Boltzmann equation in r²SCAN predicts that BaBi2O6 [P-31m, #162] has a share of the lattice thermal conductivity that is tunnelling between modes at 300 K by the Boltzmann equation in r2SCAN of 3.28 %, a ratio of the best direction's lattice thermal conductivity to the worst's at 300 K by the Boltzmann equation in r2SCAN of 1.90, a lattice thermal conductivity in its worst direction at 300 K by the Boltzmann equation in r2SCAN of 2.60 W/(m K), a mean width of the phonons, as a share of their frequency, in r2SCAN at 300 K of 1.5 % and a mean lattice thermal conductivity in r2SCAN at 300 K of 4.17 W/(m K).

r²SCAN+rVV10 predicts that MgZnSe2 [Pmc21] has a net magnetic moment of 0.00 μB per atom.

Boltzmann equation in r²SCAN+rVV10 gives Be2MnTe3 [Imm2, #44] (temperature: 300) (remark: without scattering by spins) a mean lattice thermal conductivity in r2SCAN with dispersion forces at 300 K of 15.4 W/(m K), a lattice thermal conductivity in its worst direction at 300 K by the Boltzmann equation in r2SCAN of 13.50 W/(m K) and a ratio of the best direction's lattice thermal conductivity to the worst's at 300 K by the Boltzmann equation in r2SCAN of 1.32.

r²SCAN+rVV10 gives AlGaSb2 [R3m, #160] a density of 4.90 g/cm³, an energy above competing phases of 3 meV/atom and a cohesive energy of 3.31 eV/atom.

r²SCAN gives a FeO6OsPb2(011) slab [Imma, #74] a surface energy of 0.60 J/m².

r²SCAN+rVV10 gives dithallium selenide (Tl2Se) [R-3m, #166] a density of 8.44 g/cm³, an energy above competing phases of 19 meV/atom, a cohesive energy of 2.87 eV/atom and a states at Fermi level of 0.04 per eV per atom. In experiments on Tl2Se (phase not stated), the cohesive energy is 2.37 eV per atom (heats of formation). In experiments on Tl2Se (tetragonal, P4/n), the density is 9.05 g/cm³.

HSE gives TbB3O6 [C2] (remark: 4f levels left out) a calculated band gap of 6.73 eV.

HSE predicts that Ba3O9Te2 [P63/mmc, #194] has a calculated band gap of 4.49 eV.

perturbation theory (r²SCAN) gives CdSb2O4 [P42/mbc] (temperature: 900, bands: hse06, carriers: holes, doping: 19) an electronic permittivity, as AMSET was given it of 4.1.

r²SCAN+U predicts that cobalt(III) oxide hydroxide (CoO(OH)) [Pnma, #62] has a volume of 7.1 Å³ per atom. Experiment gives CoO(OH) (P63/mmc) a volume of 7.77 Å³/atom (diffraction).

HSE gives Mn3NbO8 [C2/m, #12] (remark: the magnetic order is undecided) a largest atomic moment of 3.28 μB, a magnetisation of 0.00 T and a lead of parallel spins over the best other order of -11 meV per magnetic atom.

r²SCAN+U gives CrO7TaTb2 [P4122, #91] (temperature: 300) (remark: without scattering by spins) a lattice thermal conductivity in its best direction at 300 K by the Boltzmann equation in r2SCAN+U of 1.42 W/(m K), a mean lattice thermal conductivity with one isotope of each element at 300 K by the Boltzmann equation in r2SCAN+U of 1.28 W/(m K), a lattice thermal conductivity along a at 300 K by the Boltzmann equation in r2SCAN+U of 1.21 W/(m K), a lattice thermal conductivity along b at 300 K by the Boltzmann equation in r2SCAN+U of 1.21 W/(m K) and a lattice thermal conductivity along c at 300 K by the Boltzmann equation in r2SCAN+U of 1.42 W/(m K).